hexagonal WZrS2Te2 (#187) (using the WMoS2Te2 cell parameters) was studied in rVV10, where its density of states within about 0.2 eV of the Fermi level equals 0.621 states/eV per atom, its elastic constant C11 equals 83.05 GPa, its elastic constant C12 equals 83.59 GPa, its elastic constant C13 equals 37.57 GPa, its elastic constant C33 equals 112.8 GPa and its elastic constant C44 equals 26.34 GPa.

Within r²SCAN, monoclinic VSnS4 (#10) (+1.6% [001] uniaxial strain, lateral dimensions fixed) is found to have a density of states within about 0.2 eV of the Fermi level of 0.472 states/eV per atom, a spin polarisation near the Fermi level of 71.27 % and a largest spin moment on one atom of 1.199 μB.

Within GGA-PBE, trigonal InAlPBi (#156) is found to have a density of states within about 0.2 eV of the Fermi level of 0.246 states/eV per atom and a mean Fermi velocity of 3.423 10⁵ m/s.

Within GGA-PBE, orthorhombic Co5PdGe2Si (#38) is found to have a density of states within about 0.2 eV of the Fermi level of 0.812 states/eV per atom, a spin polarisation near the Fermi level of -45.76 % and a largest spin moment on one atom of 1.028 μB.

cubic Ni2MnGa (#225) was studied in GGA-PBEsol, where its density of states within about 0.2 eV of the Fermi level equals 0.671 states/eV per atom, its mean Fermi velocity equals 4.177 10⁵ m/s, its spin polarisation near the Fermi level equals -30.72 %, its shear modulus (Hill average) equals 46.39 GPa, its Young's modulus (Hill average) equals 128.2 GPa and its elastic constant C11 equals 190.2 GPa. Experiment gives it a C11 of 152 GPa (ultrasonic velocities at room temperature).

Mg3Cu5 (C222) was studied in GGA-PBEsol, where its density of states within about 0.2 eV of the Fermi level equals 0.313 states/eV per atom.

TiCoPtAl (P4mm) was studied in LDA, where its density of states within about 0.2 eV of the Fermi level equals 0.865 states/eV per atom and its mean Fermi velocity equals 2.816 10⁵ m/s.

Within rev-vdW-DF2, monoclinic NbWSi4 (#12) (+1.5% [010] uniaxial strain, lateral dimensions fixed) is found to have a density of states within about 0.2 eV of the Fermi level of 0.259 states/eV per atom.

hexagonal ZrMoCS (#187) was studied in r²SCAN, where its density of states within about 0.2 eV of the Fermi level equals 0.479 states/eV per atom.

TaNbCN (R3m) was studied in LDA, where its density of states within about 0.2 eV of the Fermi level equals 0.301 states/eV per atom and its mean Fermi velocity equals 7.869 10⁵ m/s.

cubic ScFeS3 (#221) was studied in GGA-PBEsol, where its density of states within about 0.2 eV of the Fermi level equals 0.952 states/eV per atom, its spin polarisation near the Fermi level equals -68.85 % and its largest spin moment on one atom equals 2.091 μB.

monoclinic Ni3Sn4 (#12) (biaxially strained by +1.6% in the (010) plane) was studied in r²SCAN, where its density of states within about 0.2 eV of the Fermi level equals 0.371 states/eV per atom.

SnOS (P4/nmm) was studied in GGA-PBE, where its density of states within about 0.2 eV of the Fermi level equals 0.502 states/eV per atom.

cubic Ba2PSbTe6 (#225) was studied in revPBE+D3(BJ), where its density of states within about 0.2 eV of the Fermi level equals 0.697 states/eV per atom.

Within GGA-PBE, Hf2TaS5Se (Cm) is found to have a density of states within about 0.2 eV of the Fermi level of 0.286 states/eV per atom.

tetragonal InBi (#129) (+2.4% [001] uniaxial strain, lateral dimensions fixed) was studied in GGA-PBEsol, where its density of states within about 0.2 eV of the Fermi level equals 0.266 states/eV per atom, its energy relative to the unstrained cell equals 1.745 meV/atom and its uniaxial stress, positive in tension equals 0.912 GPa.

Within WC, C15 HfV2 (Fd-3m) is found to have a density of states within about 0.2 eV of the Fermi level of 2.284 states/eV per atom.

Within GGA-PBE, orthorhombic ZrTa2Si6 (#21) is found to have a density of states within about 0.2 eV of the Fermi level of 0.215 states/eV per atom.

monoclinic SnSTe (#11) was studied in PBE+D3(BJ), where its density of states within about 0.2 eV of the Fermi level equals 0.229 states/eV per atom.

Within LDA, moncheite (PtTe2) is found to have a density of states within about 0.2 eV of the Fermi level of 0.426 states/eV per atom and a mean Fermi velocity of 5.631 10⁵ m/s.

B2 CoAl (Pm-3m) was studied in LDA, where its density of states within about 0.2 eV of the Fermi level equals 0.407 states/eV per atom and its mean Fermi velocity equals 3.340 10⁵ m/s.

tetragonal AuBiO2 (#99) was studied in LDA (remark: doubtful), where its density of states within about 0.2 eV of the Fermi level equals 0.130 states/eV per atom.

Ni6In2BiSb (Pmm2) (-1% biaxial strain in the (100) plane) was studied in r²SCAN, where its density of states within about 0.2 eV of the Fermi level equals 0.542 states/eV per atom, its energy relative to the unstrained cell equals 1.924 meV/atom and its mean in-plane stress, positive in tension equals -2.010 GPa.

Within vdW-DF-C09, orthorhombic Pd2Cu (#63) (external pressure of 8 GPa) is found to have a density of states within about 0.2 eV of the Fermi level of 0.891 states/eV per atom.

Within PW91, tetragonal Mg4CuSe5 (#139) (biaxially strained by +1.5% in the (001) plane) is found to have a density of states within about 0.2 eV of the Fermi level of 0.329 states/eV per atom.

Within GGA-PBE, CuPt-ordered InAs0.5Sb0.5 (biaxially strained by +1.6% in the (11-20) plane) (remark: doubtful) is found to have a density of states within about 0.2 eV of the Fermi level of 0.034 states/eV per atom.

tetragonal SrCuMnAs2 (#119) was studied in GGA-PBEsol, where its density of states within about 0.2 eV of the Fermi level equals 0.405 states/eV per atom, its spin polarisation near the Fermi level equals 11.93 % and its largest spin moment on one atom equals 3.267 μB.

Within LDA, tetragonal CeRuPO (#129) (external pressure of 5 GPa) (remark: doubtful: the average over energy may be far from the value at the Fermi level itself, and can even change the other way) is found to have a density of states within about 0.2 eV of the Fermi level of 1.031 states/eV per atom and a spin polarisation near the Fermi level of 35.89 %.

Within rev-vdW-DF2, TaBiBr (R3m) (at 1 GPa) is found to have a density of states within about 0.2 eV of the Fermi level of 0.639 states/eV per atom.

Within WC, monoclinic PdIrSi2 (#11) is found to have a density of states within about 0.2 eV of the Fermi level of 0.239 states/eV per atom.

hexagonal TiNbTe4 (#187) (external pressure of 4 GPa) was studied in r2SCAN+rVV10, where its density of states within about 0.2 eV of the Fermi level equals 0.646 states/eV per atom.

Within GGA-PBEsol, orthorhombic Pb2SbVO6 (#38) (remark: doubtful: the run may have ended in a false, metastable or unconverged electronic or spin state) is found to have a density of states within about 0.2 eV of the Fermi level of 0.298 states/eV per atom, a spin polarisation near the Fermi level of 83.20 % and a largest spin moment on one atom of 1.428 μB.